When CrSBr in P42/mmc is calculated with hybrid DFT (HSE06), the calculated lowest direct bandgap is 1.35 eV. Experimentally, CrSBr (Pmmn) has an optical gap of 1.37 eV (20 K, exciton resonance from polarised reflectance).